Simulation summary

- In3BN2P2 (Pm, monoclinic): N12 heat of formation 0.07 eV per atom
- hafnium niobium carbide HfNb2C3 (P-3m1, trigonal): DFT (PBEsol) heat of formation -0.52 eV per atom
- molybdenum niobium oxide MoNbO4 (P-42_1m, tetragonal): DFT (PBEsol) heat of formation -2.30 eV per atom
- PNO (P3_2, trigonal): RPA@r2SCAN heat of formation -1.13 eV per atom [measured: PNO (alloy, I-42d): formation enthalpy = -371.7 kJ/mol (298 K, high-temperature solution calorimetry in sodium molybdate melt)]
- As4SOSe4 (Cm, monoclinic): HSE06+D3(BJ) heat of formation -0.21 eV per atom
- tungsten molybdenum nitride WMo3N4 (Pmm2, orthorhombic): DFT (PBEsol) heat of formation -0.46 eV per atom
- Hf3TiCN3 (I4mm, tetragonal): PET-OMat-S (machine-learned potential) heat of formation -1.62 eV per atom
- CdInSbSe (R3m, rhombohedral): r2SCAN+D3(BJ)-ATM heat of formation -0.44 eV per atom
- Mg3Te2Se (Immm, orthorhombic): r2SCAN+D3(BJ) heat of formation -1.14 eV per atom
- Hf2ZrN (Immm): SevenNet-l3i5 (machine-learned potential) heat of formation -0.95 eV per atom
- Hg2Cd4S3Se3 (P3m1, trigonal): r2SCAN+D4 (remark: doubtful: it includes the strain energy of another functional's geometry) heat of formation -0.58 eV per atom
- zirconium nickel aluminum antimonide Zr2Ni2AlSb (I-42d, tetragonal): r2SCAN+rVV10 heat of formation -0.77 eV per atom
- ruthenium zirconium nitride Ru2ZrN (Cmmm, orthorhombic): MACE-MPA-0 (machine-learned potential) heat of formation -0.29 eV per atom
- palladium aluminum gallium oxide Pd3AlGa2O6 (C2/m, monoclinic): DFT (PBEsol) heat of formation -1.55 eV per atom
- VH (Cccm): PET-MAD-S 1.6 (machine-learned potential) heat of formation -0.19 eV per atom
- lanthanum cobalt nickel arsenide LaCoNiAs2 (I-4m2, tetragonal): MACE-MPA-0 (machine-learned potential) heat of formation -0.78 eV per atom
- Sr3Sc2O5Se (P4/mmm): DFT (r2SCAN) heat of formation -3.28 eV per atom
- Li2SnGeSe2S2 (Cm, monoclinic): hybrid DFT (HSE06) heat of formation -0.80 eV per atom
- Hf3NbPd2 (P4mm): PET-OMat-S (machine-learned potential) heat of formation -0.41 eV per atom
- Ca2AgZn3 (R-3m): r2SCAN+SOC heat of formation -0.28 eV per atom
- B5P3AsSb (R3m, rhombohedral): hybrid DFT (HSE06) heat of formation -0.15 eV per atom
- Au3SeF2 (Immm, orthorhombic): DFT (r2SCAN) heat of formation -0.42 eV per atom
- intermetallic Ta4Nb3 (P6/mmm, hexagonal): AM05 (remark: doubtful: it includes the strain energy of another functional's geometry) heat of formation 0.15 eV per atom
- intermetallic TiCu2Ag (P4mm, tetragonal): TM (remark: doubtful: it includes the strain energy of another functional's geometry) heat of formation 0.05 eV per atom